triclinic As3BiO6 (P-1, #2); HSE; V/N 18.5 A^3/atom
orthorhombic CoCsTe3Zn (C2221, #20); r2SCAN+rVV10; V/N 32.8 A^3/atom
Sr2LaAlO5 (P21/c); HSE; V/N 14.7 A^3/atom
rhombohedral Ba3Ge2Po6 (R-3c, #167); HSE; V/N 43.0 A^3/atom
rhombohedral Na2Si5Sr4Zn5 (R3m, #160); r2SCAN+rVV10; V/N 22.8 A^3/atom
orthorhombic ordered AlSb0.5As0.5 (Pmm2, #25); r2SCAN+rVV10; V/N 25.8 A^3/atom
Y2Be2SiO7 (C2/c); r²SCAN; V/N 10.4 A^3/atom [experiment: Y2Be2SiO7 (P-421m): volume 10.50 Å³/atom (diffraction)]
orthorhombic Fe2Ga2La2O13Sr4 (Cmmm, #65); r2SCAN+U; V/N 13.4 A^3/atom
monoclinic N7Sc5Ti4 (Cm, #8); r²SCAN; V/N 11.8 A^3/atom
trigonal GeIn2S2 (P-3m1, #164); optB86b-vdW; V/N 26.1 A^3/atom
rhombohedral N8Sc9Sn2 (R-3m, #166), ISPIN = 1; r2SCAN+rVV10; V/N 13.6 A^3/atom
monoclinic Br2La2O7Ta2 (C2/m, #12); r²SCAN; V/N 16.7 A^3/atom
tetragonal Be3MgTe4 (I-42m, #121); r2SCAN+rVV10; V/N 25.0 A^3/atom
Ta8Si9As7 (P4mm); r²SCAN; V/N 16.0 A^3/atom
Sb2Te3 (P21/m); r2SCAN+D4; V/N 34.2 A^3/atom [experiment: Sb2Te3 (R-3m): volume 31.24 Å³/atom (diffraction)]
rhombohedral CNNaO (R3m, #160); r²SCAN; V/N 13.9 A^3/atom [experiment: volume 13.93 Å³/atom (diffraction)]
tetragonal As2Zr (P4/nmm, #129); r²SCAN; V/N 19.3 A^3/atom [experiment: As2Zr (Pnma): volume 18.87 Å³/atom (diffraction)]
orthorhombic CuGaSeTe (I212121, #24); r2SCAN+rVV10; V/N 24.2 A^3/atom
triclinic AsCs8Mo3O16 (P1, #1); r2SCAN+U; V/N 23.1 A^3/atom
trigonal Ge10LiMoSe4Te8 (P3m1, #156); r2SCAN+rVV10; V/N 25.3 A^3/atom
orthorhombic Dy6HgSi2 (Immm, #71); r2SCAN+rVV10; V/N 25.4 A^3/atom
hexagonal Al2B4C5Ti5W4 (P63/mmc, #194); GGA-PBEsol; V/N 10.7 A^3/atom
triclinic CF6NS3Sb (P-1, #2); r2SCAN+rVV10; V/N 15.6 A^3/atom [experiment: volume 16.53 Å³/atom (173 K, diffraction)]
tetragonal AsCuIn2S2 (I-4m2, #119); r²SCAN; V/N 23.5 A^3/atom
KBi2OS2Cl (P4/nmm); r2SCAN+rVV10; V/N 23.4 A^3/atom
orthorhombic Ag2GeMg29O32 (Cmmm, #65); r²SCAN; V/N 9.6 A^3/atom
MgRu (P4/nmm); r²SCAN; V/N 16.5 A^3/atom
monoclinic GaGe3Ni4 (Pm, #6); GGA-PBEsol; V/N 13.1 A^3/atom
Ba4Al6O13 (I-43m); GGA-PBEsol; V/N 17.4 A^3/atom
orthorhombic GaNi6Te2 (Cmmm, #65); r²SCAN; V/N 14.4 A^3/atom
Cd3(CO3)2 (R-3c); HSE; V/N 15.2 A^3/atom
orthorhombic CuNa2Sb (Cmcm, #63); r2SCAN+rVV10; V/N 23.9 A^3/atom